Computed values

* LaYSbTe (R3m), v(Y)^×, cell size N_atoms = 28: HSE06 density of states N(E) averaged over approximately EF ± 0.4 eV 0.293 states/eV per atom
* M'-type YTaO4, Na(Ta), Na doping level: 12.5%: r2SCAN calculated largest eigenvalue gap in the neighborhood of the Fermi level 2.876 eV, calculated HOMO-LUMO energy gap ΔEHL 0.965 eV [lab value: YTaO4 (P2/c): optical gap = 5.1 eV (at an unstated temperature, from absorption and luminescence, on a powder)]
* Tl4ZrS4 (C2/m), P substituting for S (2-fold site), 1 in 12: rVV10 calculated largest eigenvalue gap in the neighborhood of the Fermi level 0.886 eV, calculated HOMO-LUMO energy gap ΔEHL 0.000 eV
* RhPd4Zn5 (P4/mmm): HSE06 density of states N(E) averaged over approximately EF ± 0.4 eV 0.202 states/eV per atom
* BaGdO3(10-10) slab (R-3c), 7.1 Å slab: HSE12s calculated bandgap energy 1.8 eV
* Ba2IrO6 (P63mc), neutral Ir vacancy, 54-atom cell: BLYP density of states N(E) averaged over approximately EF ± 0.4 eV 0.566 states/eV per atom
* CdGa4Bi4S (R3m): r²SCAN+D4 V/N 30 Å³/atom
* Nb6Mo5Mn(001) slab (Immm), 20.2 Å slab: r2SCAN ⟨dNN⟩ 2.715 Å, slab thickness between the outermost nuclei 17.94 Å, shortest interatomic contact 2.639 Å
* MnPt2Al4(0001) slab (R-3m), 13.5 Å slab: PBEsol+SOC calculated bandgap energy 0.0 eV
* Nb6CN2, (10-10) film, about 9 Å thick (on the ordered crystal's own axes), with W for the outermost Nb: r2SCAN density of states N(E) averaged over approximately EF ± 0.2 eV 0.558 states/eV per atom
* ZrTiTe4 (P2/m), neutral Te vacancy (next to 2 Ti and 1 Zr), 24-atom cell, from the pure elements: r²SCAN+D3(BJ) formation enthalpy 2.2 eV
* In3Ga2Te5 (C2/m): HSE06 density of states N(E) averaged over approximately EF ± 0.4 eV 0.362 states/eV per atom
* NbWSSe3 (Pmn21), 2D form, 4L: r²SCAN+D3(BJ) (remark: doubtful) workfunction 5.7 eV
* Zr2Sn (I4/mmm): r2SCAN (remark: doubtful: the average over energy may be far from the value at the Fermi level itself, and can even change the other way) density of states N(E) averaged over approximately EF ± 0.4 eV 0.697 states/eV per atom
* Y5TaNbO12 (C2): MACE-MPA-0 (machine-learned potential) vt (polycrystal) 3.228 km/s, Debye temperature from elastic wave velocities 449.2 K
* Ba3In2O4S2 (I4/mmm), (101) surface, 8.4 Å film: HISS ionization potential (IP) 5.5 eV